RuB (P-6m2): calculated and measured properties

Lattice constant a. Calculations give 2.857 Å with r2SCAN meta-GGA. Experiment gives 2.851 Å (experimental value quoted from the source's ref. 10) and 2.852 Å (WC type).

Bulk modulus. Calculations give 302.5 GPa with PET-OMAD-S (machine-learned potential), 331 GPa with r²SCAN+rVV10, 325 GPa with r2SCAN meta-GGA and 333 GPa with GGA-PBEsol. Measurements give 261 GPa (powder).

Lattice constant c. Calculations give 2.845 Å with r2SCAN meta-GGA. In the lab it is 2.855 Å (experimental value quoted from the source's ref. 10).